Calculated properties

Cu2MgSiS4 (P-3m1) | MACE-MPA-0 (machine-learned potential) | bulk modulus B 46 GPa
KGaSe<sub>2</sub> (I-42d), +2.4% equibiaxial strain in (001) | PET-MAD-S 1.6 (machine-learned potential) | strain energy per atom 6.246 meV/atom | mean in-plane normal stress in the tension-positive convention 1.411 GPa
α-PbO, (001) biaxial strain, ε<sub>∥</sub> = -1.5%, ε<sub>⊥</sub> = 0 | PET-OMat-S+D3(BJ) (machine-learned potential) (remark: without LO-TO splitting) | highest-frequency Γ mode without LO–TO splitting 422 cm⁻¹
HgS (P6<sub>3</sub>mc), [11-20] axis strained uniaxially by -2% | PBEsol | mean atomic volume 25 Å³ per atom; vs measured: unstrained HgS (F-43m): volume 25.05 Å³/atom (diffraction)
4H-SiC, initial space group P63mc, form 2 | non-SCC DFTB (tight binding) (remark: doubtful: it includes the strain energy of another functional's geometry) | energy per atom referenced to the P3m1 structure -731.3 meV/atom
ordered Ge<sub>0.25</sub>Si<sub>0.75</sub>O<sub>2</sub> (C2/m), -1.5% equibiaxial strain in (100) | PBEsol | m<sub>h</sub>* (harmonic average over directions) 1.293 m_e | strain energy per atom 6.429 meV/atom | mean in-plane normal stress in the tension-positive convention -7.935 GPa
Ge<sub>4</sub>SnC<sub>3</sub> (P3m1), +1% equibiaxial strain in (0001) | PBE | perpendicular strain ε<sub>⊥</sub> along the (0001) normal -0.331 %
LiCl (Pm-3m) | r²SCAN+D4 | formation energy -1.8 eV atom⁻¹; vs measured: LiCl (Fm-3m): formation enthalpy -408.5 kJ/mol, or -2.117 eV/atom (compiled standard enthalpy)
InGa3Te4 (P3m1) | PBE+D3 | mean atomic volume 32 Å³ per atom
wurtzite CuCl (P6<sub>3</sub>mc), [1-100] axis strained uniaxially by +1.6% | GFN1-xTB (tight binding) | CBM effective mass 0.41 m_e; vs measured: unstrained CuCl (F-43m): electron mass 0.43 m_e
Y2TaNbO8 (C2), +1.2% biaxial strain in the (010) plane | PBE | m<sub>h</sub>* (harmonic average over directions) 1.834 m_e
MoPt<sub>2</sub>Si<sub>3</sub> (Pmc2<sub>1</sub>) | r2SCAN | cell parameter a 3.492 Å | lattice constant b 9.206 Å | unit cell dimension c 5.500 Å | density ρ 10.71 g/cm3 | mean nearest-neighbor separation 2.436 Å | minimum first-shell coordination distance d<sub>min</sub> of Si 2.387 Å; vs measured: a = 3.484, b = 9.151, c = 5.482 Å (293 K, diffraction, on the paper's own axes)
Hf<sub>5</sub>ZrCN<sub>5</sub> (Cm), -2.4% [001] uniaxial strain, lateral dimensions fixed | r2SCAN | theoretical band-gap energy 0.0 eV
ordered In<sub>0.4</sub>Ga<sub>0.6</sub>As (R3m), +1% equibiaxial strain in (0001) | PBEsol | mean atomic volume 25 Å³ per atom
ScZnAlO4 (R3m), +2% biaxial strain in the (0001) plane | PBEsol | mean atomic volume 11 Å³ per atom
ordered K<sub>0.5</sub>Li<sub>0.5</sub>Ge (Imm2) | PBEsol (remark: without LO-TO splitting) | highest-frequency Γ mode without LO–TO splitting 314 cm⁻¹
Rb<sub>2</sub>BiNbO<sub>6</sub> (Fm-3m) | GW (G0W0 from PBE) | theoretical E<sub>g</sub> (direct) 1.152 eV
wurtzite InSb, -1.5% equibiaxial strain in (0001) | PBEsol (remark: without LO-TO splitting) | highest-frequency Γ mode without LO–TO splitting 181 cm⁻¹; vs measured: unstrained InSb (F-43m): highest zone-centre phonon 184.8 cm⁻¹
SnSi<sub>2</sub>CGe<sub>2</sub> (P3m1), at a pressure of 4 GPa | LDA | theoretical band-gap energy 0.0 eV
ZrPtS4 (P2/m), -3% biaxial strain in the (100) plane | PBE+D3(BJ) (remark: doubtful) | CBM effective mass 0.64 m_e
H<sub>12</sub>CuPbN<sub>2</sub>O<sub>6</sub> (P-1) | r²SCAN+D3(BJ) | CBM effective mass 0.68 m_e
α-Li<sub>3</sub>N, +0.5% equibiaxial strain in (0001) | PBEsol (remark: doubtful) | static dielectric constant ε<sub>0</sub> 11; vs measured: unstrained Li3N (P6/mmm): static permittivity 6 (along c, infrared reflectivity)
fluorite-type CoSi2 (Fm-3m) | r2SCAN | lowest Γ-point phonon frequency excluding acoustic modes (imaginary reported as negative) 340.1 cm⁻¹
YIn<sub>4</sub>N<sub>5</sub> (I4/mmm), constrained to the YSc<sub>4</sub>N<sub>5</sub> lattice | PET-OMat-S (machine-learned potential) (remark: without LO-TO splitting) | highest-frequency Γ mode without LO–TO splitting 588 cm⁻¹